DFT results

Task: estimate the DFT (LDA) result for hexagonal TiSTe (P-6m2).
Answer: N(E) within ~0.2 eV of EF 0.927 states/eV per atom, largest local spin magnetic moment μ_spin 0.000 Bohr magnetons and spin polarization around the Fermi energy 9.40 %

Q: What does WC give for trigonal ordered Cd1.5Hg0.5MnTe3 (P3m1) (remark: not the ground state)?
A: The volume is 33 Å3/atom.

Q: What does MACE-MPA-0 (machine-learned potential) give for tetragonal ordered CsSr0.5Ca0.5IBr2 (I4/mmm) (on the lattice of Cs2SrMnI2Br4)?
A: The lowest zone-center optical phonon frequency (negative if imaginary) is -40.91 1/cm.

Q: What does HISS give for monoclinic K2ThCu2S4 (C2/m) (at 1.5 GPa)?
A: The calculated band gap Eg is 2.3 eV.
Experimentally, K2ThCu2S4 (C2/m) at ambient pressure has a band gap of 2.17 eV (optical measurement).

Task: estimate the DFT-r2SCAN result for rhombohedral LuLaN2 (R-3m).
Answer: formation energy per atom -1.7 eV per atom

Task: estimate the PBEsol+SOC result for tetragonal YMnFeGe2 (I-4m2) (remark: doubtful: the result may owe much to the strain of another method's geometry).
Answer: largest local spin magnetic moment μ_spin 2.553 Bohr magnetons

Task: estimate the DFT (LDA) result for tetragonal Nb7Pt (I4/mmm).
Answer: N(E) within ~0.2 eV of EF 0.819 states/eV per atom

Task: estimate the DFT-r2SCAN result for Fe6Ir2RhAu3 (C2/m).
Answer: magnetic moment per atom 1.8 Bohr magnetons per atom

Q: What does PBE0 give for rhombohedral In5AlN6 (R3)?
A: The calculated minimum vertical band gap is 1.987 eV.

Q: What does DFT-PBEsol give for RuW2N3 (Cm)?
A: The ρ(300 K) is 46 μΩ·cm.

Task: estimate the vdW-DF3-opt2 result for tetragonal Mg2AuSn (P4/mmm).
Answer: volume 21 Å3/atom

Task: estimate the DFT-r2SCAN result for monoclinic Fr2Ag3Cl5 (C2/m).
Answer: lowest zone-center optical phonon frequency (negative if imaginary) -40.64 1/cm

Q: What does DFT-r2SCAN give for monoclinic LiVF6 (C2/m) (+1.2% uniaxial strain along [001])?
A: The longest V–neighbour distance in the first coordination sphere is 1.780 Å and the strain averaged over the two transverse directions is -0.059 %.

Q: What does PET-OMAD-S (machine-learned potential) give for YCu3As2 (P-3m1) (on the lattice of YCu3P2)?
A: The lowest zone-center optical phonon frequency (negative if imaginary) is 110.9 1/cm.

Task: estimate the DFT-HSE06 result for Ga2Al2As3Sb (Cmm2) (+2% uniaxial strain along [010]).
Answer: calculated minimum vertical band gap 1.037 eV, total energy per atom referenced to zero strain 3.182 meV per atom and uniaxial stress σ (positive in tension) 2.067 GPa

Q: What does DFT-PBEsol give for tetragonal CoCu5 (P4/mmm)?
A: The N(E) within ~0.2 eV of EF is 0.591 states/eV per atom, the spin polarization around the Fermi energy is -49.11 % and the largest local spin magnetic moment μ_spin is 1.608 Bohr magnetons.